First-principles data

formula  symmetry  case  theory  remark  result  measured
MgY2HfO6  R3  substitutional phosphorus on the oxygen site (PO) (site 1 of 2), 1 out of 24  rMS-RPBEl  -  calculated maximum bandgap in the neighbourhood of the Fermi energy 2.514 eV; calculated energy gap between occupied and unoccupied states 1.084 eV  -
RbLi2YCl6  R-3  neutral native chlorine interstitial (Cl_{i}), simulation box of 40 atoms  DD-r2SCANH  doubtful  calculated maximum bandgap in the neighbourhood of the Fermi energy 4.928 eV  -
InAl9Sb10  P1  -  LDA  -  calculated maximum bandgap in the neighbourhood of the Fermi energy 1.042 eV; calculated energy gap between occupied and unoccupied states 1.042 eV  -
α-cristobalite GeO2  P41212  substitutional tantalum on the germanium site (TaGe), 1 out of 8  mBJ  -  calculated maximum bandgap in the neighbourhood of the Fermi energy 6.018 eV; calculated energy gap between occupied and unoccupied states 0.000 eV  undoped GeO2 (amorphous): optical gap 5.63 eV
Au2ZnAt4  P-42m  -  PBEsol0  -  calculated maximum bandgap in the neighbourhood of the Fermi energy 1.614 eV; calculated energy gap between occupied and unoccupied states 1.614 eV  -
BaSrSe2O8  R-3  substitutional nitrogen on the oxygen site (NO) (4-fold site), 12.5% N doping  r2SCAN+D3(BJ)-ATM  -  calculated maximum bandgap in the neighbourhood of the Fermi energy 2.098 eV; calculated energy gap between occupied and unoccupied states 1.402 eV  -
CsLi2YBr6  P1  neutral Br vacancy (site 6 of 6), 30-atom cell  DD-r2SCANH  -  calculated maximum bandgap in the neighbourhood of the Fermi energy 4.393 eV; calculated energy gap between occupied and unoccupied states 2.681 eV; total magnetization of the cell 1 μ_B; largest single-site spin moment (m_max) 0.165 μ_B  -
β-Li3VF6  -  -  HSE06  -  calculated maximum bandgap in the neighbourhood of the Fermi energy 3.639 eV; calculated energy gap between occupied and unoccupied states 3.639 eV; largest single-site spin moment (m_max) 1.645 μ_B  -
Sn3O4  P21/c  substitutional tellurium on the tin site (TeSn) (3-fold site), 1 out of 12  HISS  -  calculated maximum bandgap in the neighbourhood of the Fermi energy 1.921 eV; calculated energy gap between occupied and unoccupied states 1.921 eV  Sn3O4 (P21/c): band gap 2.46 eV (powder, nanostructure, UV-vis diffuse reflectance)
tetragonal WO3  P4/ncc  substitutional cobalt on the tungsten site (CoW), 1 out of 8  PBE0  -  calculated maximum bandgap in the neighbourhood of the Fermi energy 2.323 eV; calculated energy gap between occupied and unoccupied states 2.323 eV; total magnetization of the cell 3 μ_B; largest single-site spin moment (m_max) 0.895 μ_B  undoped WO3 (P21/c): band gap 2.68 eV (bulk)
ZrNbO4  C2/m  neutral Zr vacancy, 36-atom cell  PBEsol  -  calculated maximum bandgap in the neighbourhood of the Fermi energy 2.639 eV; calculated energy gap between occupied and unoccupied states 0.554 eV  -
Al4CN2O  I-42m  substitutional silicon on the carbon site (SiC), 1 out of 5  DD-r2SCANH  -  calculated maximum bandgap in the neighbourhood of the Fermi energy 2.875 eV; calculated energy gap between occupied and unoccupied states 2.875 eV  -
stannite Cu2ZnGeS4  -  substitutional palladium on the zinc site (PdZn), 1 out of 5  HSE06  -  calculated maximum bandgap in the neighbourhood of the Fermi energy 0.905 eV; calculated energy gap between occupied and unoccupied states 0.353 eV  undoped Cu2ZnGeS4 (stannite, I-42m): band gap 2.25 eV (300 K, direct)
K2CdN12  C2/m  neutral vacant nitrogen site (VN) (site 4 of 6), simulation box of 45 atoms  DD-r2SCANH  doubtful  calculated maximum bandgap in the neighbourhood of the Fermi energy 3.327 eV  -
In2GaBP4  Pm  substitutional arsenic on the phosphorus site (AsP) (site 4 of 4), 1 out of 16  GW (G0W0 from HSE06)  -  calculated maximum bandgap in the neighbourhood of the Fermi energy 1.044 eV; calculated energy gap between occupied and unoccupied states 1.044 eV  -
Ba4PBiO  I4mm  substitutional antimony on the bismuth site (SbBi), 1 out of 5  B3PW91  -  calculated maximum bandgap in the neighbourhood of the Fermi energy 1.626 eV; calculated energy gap between occupied and unoccupied states 1.626 eV  -
Ca2AuO2Br  R-3m  -  DD-r2SCANH  -  calculated maximum bandgap in the neighbourhood of the Fermi energy 5.012 eV; calculated energy gap between occupied and unoccupied states 5.012 eV  -
Cd3ZnSe4  Pm  -  HSE06  -  calculated maximum bandgap in the neighbourhood of the Fermi energy 1.634 eV; calculated energy gap between occupied and unoccupied states 1.634 eV  -
GaAl3P3As  Amm2  neutral gallium-on-aluminum antisite (GaAl) (next to 1 As and 3 P), simulation box of 32 atoms  DSH  -  calculated maximum bandgap in the neighbourhood of the Fermi energy 2.091 eV; calculated energy gap between occupied and unoccupied states 2.091 eV  -
Ag2SiS3  P21/c  substitutional mercury on the silver site (HgAg) (4-fold site), 1 out of 8  HSE06  -  calculated maximum bandgap in the neighbourhood of the Fermi energy 1.363 eV; calculated energy gap between occupied and unoccupied states 0.000 eV  -
clinoenstatite-type MgGeO3  -  substitutional platinum on the magnesium site (PtMg) (site 1 of 2), 1 out of 8  HSE06  -  calculated maximum bandgap in the neighbourhood of the Fermi energy 2.078 eV; calculated energy gap between occupied and unoccupied states 2.078 eV  undoped MgGeO3 (Pbca): optical gap 5.68 eV (polycrystal, 295 K, diffuse reflectance)
CrF5  Pbcm  Cl substituting for F (site 3 of 4), 1 in 20  HSE06  doubtful  calculated maximum bandgap in the neighbourhood of the Fermi energy 1.986 eV  -
BaNiO3  P63mc  substitutional tungsten on the nickel site (WNi), 1 out of 6  BEEF-vdW  -  calculated maximum bandgap in the neighbourhood of the Fermi energy 0.634 eV; calculated energy gap between occupied and unoccupied states 0.634 eV  -
GaAl2Sb3  Cc  Te substituting for Sb (site 1 of 3), 4.17% Te  r2SCAN+D3(BJ)-ATM  -  calculated maximum bandgap in the neighbourhood of the Fermi energy 1.222 eV; calculated energy gap between occupied and unoccupied states 0.000 eV  -